Simulation summary

hexagonal zinc selenide, +2% (0001) biaxial strain by DFT (PBEsol) -> calculated band gap 1.19 eV; vs expt.: unstrained ZnSe (wurtzite, P63mc): band gap 2.8 eV (300 K, direct)
rhombohedral Hf2ZrS6 in R-3, +2% (0001) biaxial strain, out-of-plane dimension fixed by HSE06@PBE -> calculated band gap 1.91 eV
rhombohedral calcium metaniobate in R3 by r2SCAN meta-GGA -> calculated band gap 3.57 eV
Li2La2Ti3O10 in I4/mmm, +1.5% biaxial strain in the (110) plane by r2SCAN meta-GGA -> calculated band gap 2.63 eV; vs expt.: unstrained Li2La2Ti3O10 (I4/mmm): band gap 3.64 eV (powder)
orthorhombic ordered BaZr0.5Ti0.5O3 in Amm2, +3% (001) biaxial strain by WC -> calculated band gap 2.60 eV; vs expt.: unstrained BaZr0.5Ti0.5O3 (alloy, Pm-3m): band gap 3.3 eV (diffuse reflectance)
hexagonal NiBN2 in P-6m2 by rev-vdW-DF2 -> calculated band gap 0.00 eV
SnCd3Se2Te2 in P4mm, +2% biaxial strain in the (001) plane by DFT-LDA -> calculated band gap 0.00 eV
hexagonal Ti4AlC2Sn in P-6m2 by DFT (PBE) -> calculated band gap 0.00 eV
orthorhombic CrWB2 in Amm2, -1.2% (100) biaxial strain by DFT-LDA -> calculated band gap 0.00 eV
trigonal Ta2NbN3 in P3, -2.4% strain along [11-20], no Poisson relaxation by DFT (PBEsol) -> calculated band gap 0.00 eV
orthorhombic Cd3BeSe4 in Cmmm by DFT (PBEsol) -> calculated band gap 0.00 eV
Nb7Co6 in R-3m, +2% biaxial strain in the (0001) plane, other dimensions held by DFT (PBEsol) -> calculated band gap 0.00 eV
monoclinic ordered Mg0.5Cd0.25Zn0.25S in Pm, +2.25% (010) biaxial strain, out-of-plane dimension fixed by HSE06@PBE -> calculated band gap 2.93 eV
KInClBr in P4mm by vdW-DF-cx -> calculated band gap 2.60 eV
tetragonal KLaRuO4 in I4mm, +1.5% (001) biaxial strain by r2SCAN meta-GGA -> calculated band gap 0.00 eV
Fe6PtNi in P4/mmm, -1.5% uniaxial strain along [100], other dimensions held by DFT (PBE) -> calculated band gap 0.00 eV
rhombohedral ordered NaTa0.5Nb0.5O3 in R3, applied [1-100]–[0001] shear of +0.75% by PBE0@PBE (remark: doubtful: the k-points may have missed a band edge, or a crossing of bands) -> calculated band gap 7.02 eV
trigonal ordered NbWS3.5Se0.5 in P3m1, +3% strain along [1-100], no Poisson relaxation by MS2 -> calculated band gap 0.00 eV
SiC in P3m1, at 4.5 GPa by PBE+D3 -> calculated band gap 1.74 eV; vs expt.: SiC (hexagonal, P63mc) at ambient pressure: band gap 3.26 eV
cubic AlB3As4 in P-43m, -3% (001) biaxial strain by GFN1-xTB (tight binding) -> calculated band gap 0.00 eV
rock-salt lead(II) sulfide, +0.5% (001) biaxial strain by HSE06@PBE -> calculated band gap 0.89 eV; vs expt.: unstrained PbS (NaCl type, Fm-3m): band gap 0.42 eV (300 K, direct)
hexagonal cadmium sulphide in P6_3/mmc by GW (G₀W₀@PBE) -> calculated band gap 1.16 eV; vs expt.: CdS (P63mc): band gap 2.4 eV (bulk)
hexagonal silicon nitride in P6_3/m, pressure: 15 GPa, input structure: P63/m by rSCAN -> calculated band gap 5.20 eV; vs expt.: Si3N4 (amorphous) at ambient pressure: band gap 5.0 eV (298 K)
SnSSe, sheet by HSE06@PBE -> calculated band gap 1.70 eV
orthorhombic SrPbPI in Pmm2 by GLLB-SC -> calculated band gap 0.93 eV
matlockite-type BaFCl in P4/nmm by rev-vdW-DF2 -> calculated band gap 5.31 eV
cubic tungsten(VI) oxide in Pm-3m by HSE06@PBE -> calculated band gap 2.17 eV; vs expt.: WO3 (P21/c): band gap 2.7 eV
Ba2SnTiO6 in Fm-3m, -2% uniaxial strain along [110] by DFT (PBEsol) -> calculated band gap 2.93 eV
rhombohedral ordered InGa0.5Al0.5O3 in R3, +3% (10-10) biaxial strain by HSE03 -> calculated band gap 3.18 eV
K2MgHfO4 in C2/m, +2% uniaxial strain along [001] by WC -> calculated band gap 3.79 eV
tetragonal Ca4NSbBr2 in I-4m2, at p = 3 GPa by PBE0@PBE -> calculated band gap 2.86 eV
rhombohedral YInN2 in R-3m, in the ScInN2 lattice by WC -> calculated band gap 2.02 eV